Relaxed structures from a DFT study of InAs (F-43m) with Al on 1.56% of the In sites (2.8×10²⁰ cm⁻³); periodic array of neutral dopants, at the undoped r2SCAN+rVV10 lattice

They can include metastable forms, forms that only their symmetry keeps from distorting, and reference structures, such as a clean host or a free molecule. Many lattices were held, and may come from another functional.

A doped cell (1 Al, 64 As and 63 In atoms), relaxed in r2SCAN on the undoped crystal's lattice:
128
Lattice="0 12.1647 12.1647 12.1647 0 12.1647 12.1647 12.1647 0" pbc="T T T"
Al 0 0 0
In 3.013 3.013 0.002
In 6.082 6.082 0.002
In 9.151 9.151 0.002
As 1.435 1.435 1.435
As 10.729 10.729 1.435
As 4.548 4.548 1.514
As 7.616 7.616 1.514
In 3.013 0.002 3.013
In 0.002 3.013 3.013
In 6.078 3.041 3.041
In 3.041 6.078 3.041
In 9.124 6.087 3.041
In 6.087 9.124 3.041
In 12.163 9.151 3.013
In 9.151 12.163 3.013
As 4.548 1.514 4.548
As 1.514 4.548 4.548
As 10.651 7.616 4.548
As 7.616 10.651 4.548
As 7.603 4.562 4.562
As 4.562 7.603 4.562
As 13.684 10.645 4.561
As 10.645 13.684 4.561
In 6.082 0.002 6.082
In 3.041 3.041 6.078
In 9.124 3.041 6.087
In 0.002 6.082 6.082
In 6.082 6.082 6.082
In 12.162 6.082 6.082
In 3.041 9.124 6.087
In 9.124 9.124 6.078
In 15.205 9.124 6.081
In 6.082 12.162 6.082
In 12.165 12.165 6.084
In 9.124 15.205 6.081
As 7.616 1.514 7.616
As 10.651 4.548 7.616
As 4.562 4.562 7.603
As 1.514 7.616 7.616
As 7.603 7.603 7.603
As 13.684 7.603 7.603
As 10.643 10.643 7.602
As 16.726 10.645 7.603
As 4.548 10.651 7.616
As 7.603 13.684 7.603
As 13.686 13.686 7.602
As 10.645 16.726 7.603
In 6.087 3.041 9.124
In 3.041 6.087 9.124
In 9.124 6.078 9.124
In 15.205 6.081 9.124
In 6.078 9.124 9.124
In 12.164 9.124 9.124
In 18.248 9.124 9.124
In 9.124 12.164 9.124
In 15.205 12.165 9.124
In 6.081 15.205 9.124
In 12.165 15.205 9.124
In 9.124 18.248 9.124
In 9.151 0.002 9.151
In 12.163 3.013 9.151
In 0.002 9.151 9.151
In 3.013 12.163 9.151
As 13.684 4.561 10.645
As 10.643 7.602 10.643
As 16.726 7.603 10.645
As 7.602 10.643 10.643
As 13.685 10.644 10.644
As 19.768 10.645 10.645
As 4.561 13.684 10.645
As 10.644 13.685 10.644
As 16.727 13.686 10.643
As 7.603 16.726 10.645
As 13.686 16.727 10.643
As 10.645 19.768 10.645
As 10.729 1.435 10.729
As 7.616 4.548 10.651
As 4.548 7.616 10.651
As 1.435 10.729 10.729
In 9.151 3.013 12.163
In 6.082 6.082 12.162
In 12.165 6.084 12.165
In 9.124 9.124 12.164
In 15.205 9.124 12.165
In 3.013 9.151 12.163
In 6.084 12.165 12.165
In 12.165 12.165 12.165
In 18.246 12.165 12.165
In 9.124 15.205 12.165
In 15.205 15.205 12.164
In 12.165 18.246 12.165
As 10.645 4.561 13.684
As 7.603 7.603 13.684
As 13.686 7.602 13.686
As 4.561 10.645 13.684
As 10.644 10.644 13.685
As 16.727 10.643 13.686
As 7.602 13.686 13.686
As 13.685 13.685 13.685
As 19.768 13.684 13.684
As 10.643 16.727 13.686
As 16.726 16.726 13.684
As 13.684 19.768 13.684
In 9.124 6.081 15.205
In 6.081 9.124 15.205
In 12.165 9.124 15.205
In 9.124 12.165 15.205
In 15.205 12.164 15.205
In 12.164 15.205 15.205
In 18.248 15.205 15.205
In 15.205 18.248 15.205
As 10.645 7.603 16.726
As 7.603 10.645 16.726
As 13.686 10.643 16.727
As 10.643 13.686 16.727
As 16.726 13.684 16.726
As 13.684 16.726 16.726
As 19.768 16.726 16.726
As 16.726 19.768 16.726
In 9.124 9.124 18.248
In 12.165 12.165 18.246
In 15.205 15.205 18.248
In 18.247 18.247 18.247
As 10.645 10.645 19.768
As 13.684 13.684 19.768
As 16.726 16.726 19.768
As 19.768 19.768 19.768
